First-principles data

Task: estimate the HSE03 result for monoclinic HfZr2S3Se3 [Cm].
Answer: computed band gap 1.16 eV

When unstrained RbCaH3 (Pm-3m) is measured, the volume is 18.80 Å³/atom (diffraction).
Task: estimate the PBEsol+D3(BJ) result for cubic rubidium calcium hydride [Pm-3m] (+1.6% biaxial strain in the (001) plane).
Answer: volume 17.6 Å³ per atom

Task: estimate the r2SCAN result for monoclinic BaAuAg [C2/m] (-2.25% uniaxial strain along [100]).
Answer: volume 28.5 Å³ per atom

Q: What does PBEsol give for rhombohedral Hg3Be2Te5 [R-3m]?
A: The density is 8.792 g/cm³, the mean distance to the nearest neighbour is 2.794 Å, the lattice constant a is 3.954 Å, the lattice constant c is 52.64 Å and the mean distance from the Be site to its 6 nearest neighbours is 2.676 Å.

Q: What does PBEsol+D3 give for TlGaSeTe [P-6m2]?
A: The computed band gap is 0.00 eV.

Task: estimate the r2SCAN result for triclinic Sc4CSeS2 [P-1] (-2.4% biaxial strain in the (001) plane).
Answer: density of states within about 0.4 eV of the Fermi level 0.302 states/eV per atom, energy relative to the unstrained cell 14.24 meV/atom and mean in-plane stress, positive in tension -5.745 GPa

Task: estimate the r2SCAN+D3(BJ) result for rhombohedral Hf3TiS8 [R-3m].
Answer: hole mass (harmonic mean over directions) 0.722 m_e

Task: estimate the GW (G0W0 from r2SCAN) result for X2-Sc2SiO5 [C2/c] (-0.75% biaxial strain in the (001) plane).
Answer: computed smallest direct gap 7.305 eV

Q: What does r2SCAN give for rhombohedral Sn3Zn2Te5 [R-3m] (at 4 GPa)?
A: The lattice constant a is 4.203 Å, the lattice constant c is 52.10 Å, the density is 7.028 g/cm³, the mean distance to the nearest neighbour is 2.966 Å, the shortest distance from Te to its first shell of neighbours is 2.865 Å and the longest distance from Te to its first shell of neighbours is 3.072 Å.

Q: What does PBEsol give for Na2AlBO4 [I-4]?
A: The computed smallest direct gap is 4.752 eV.

Q: What does PBEsol give for trigonal YZrTaO6 [P-31c] (remark: without LO-TO splitting)?
A: The highest zone-center phonon frequency is 735 cm⁻¹.

Task: estimate the MACE-MPA-0 (machine-learned potential) result for trigonal Ru3RhPt2 [P3m1].
Answer: lowest optical phonon at the zone centre (negative if imaginary) 29.28 cm⁻¹

Task: estimate the r2SCAN result for rhombohedral LaLuAsBi [R3m] (+3% biaxial strain in the (0001) plane, other dimensions held).
Answer: computed band gap 0.00 eV

When BN (h-BN, P63/mmc) is measured, the band gap is 5.9 eV (approximate).
Q: What does DD-r2SCANH give for orthorhombic boron nitride [Fmm2]?
A: The computed band gap is 5.95 eV.

Q: What does PBEsol give for orthorhombic Ir2Ta [Pnma]?
A: The elastic Debye temperature is 375.1 K.

Q: What does r2SCAN give for tetragonal Cs2TlGaCl6 [P4/mmm] (on the lattice of Cs2TlInCl6)?
A: The density of states within about 0.2 eV of the Fermi level is 0.164 states/eV per atom.

Task: estimate the MACE-MPA-0 (machine-learned potential) result for orthorhombic MnFe3Ni8 [Fmmm] (remark: without LO-TO splitting).
Answer: highest zone-center phonon frequency 279 cm⁻¹

Q: What does OFR2 give for tetragonal CoNi5Al [I4mm] (remark: doubtful: it includes the strain energy of another functional's geometry)?
A: The formation energy is -0.14 eV per atom.

Task: estimate the r2SCAN result for monoclinic AuCuO [P21/m] (+1% biaxial strain in the (100) plane).
Answer: energy relative to the unstrained cell 0.333 meV/atom and mean in-plane stress, positive in tension 0.444 GPa

Q: What does vdW-DF2 give for cubic TaVW2 [Fm-3m]?
A: The lowest optical phonon at the zone centre (negative if imaginary) is 142.9 cm⁻¹.

Q: What does HLE17 give for GeH3Cl [Cmc21] (+1% biaxial strain in the (001) plane)?
A: The computed smallest direct gap is 6.084 eV.

Q: What does r2SCAN give for tetragonal Nb3Al2 [P4/mbm] (at 10 GPa)?
A: The density of states within about 0.2 eV of the Fermi level is 0.354 states/eV per atom.

Q: What does PBEsol give for tetragonal Sr2FeIr4Ge3 [P-4m2] (+0.75% uniaxial strain along [110])?
A: The volume is 18.2 Å³ per atom.

Task: estimate the r2SCAN result for Ni13CoIr2 [P4/mmm] (remark: doubtful: the cell is unstable against strain in DFT).
Answer: elastic constant C11 169.9 GPa, elastic constant C12 284.6 GPa, elastic constant C13 200.8 GPa, elastic constant C33 342.2 GPa and elastic constant C44 157.1 GPa

Task: estimate the HSE06 result for trigonal Hg3Cd3SSe5 [P3m1].
Answer: formation energy -0.51 eV per atom

Task: estimate the HISS result for InGa2BSb4 [R3m] (at 2 GPa).
Answer: volume 26.2 Å³ per atom

Q: What does r2SCAN give for tetragonal strontium stannate (+3% biaxial strain in the (001) plane)?
A: The energy relative to the unstrained cell is 19.71 meV/atom and the mean in-plane stress, positive in tension is 7.890 GPa.

Q: What does PBEsol give for orthorhombic La4Cu4As3P [Imm2]?
A: The volume is 20.4 Å³ per atom.

Task: estimate the HSE06 result for triclinic ZnAl2S2TeSe [P1].
Answer: density 3.826 g/cm³, mean distance to the nearest neighbour 2.348 Å, lattice constant a 5.564 Å, lattice constant b 5.599 Å, lattice constant c 6.556 Å and mean distance from the Al site to its 4 nearest neighbours 2.385 Å

Experiment gives TlSbTe2 (R-3m) at ambient pressure a volume of 32.93 Å³/atom (diffraction).
Q: What does PET-OMat-S (machine-learned potential) give for rhombohedral thallium antimony telluride [R-3m] (at 4.5 GPa)?
A: The volume is 30.8 Å³ per atom.

Q: What does r2SCAN give for tetragonal KMgAsO4 [I-4]?
A: The lowest optical phonon at the zone centre (negative if imaginary) is 83.53 cm⁻¹.

Task: estimate the r2SCAN+D4 result for orthorhombic C2HCl5 [Pnma] (+2.4% uniaxial strain along [001]).
Answer: volume 21.5 Å³ per atom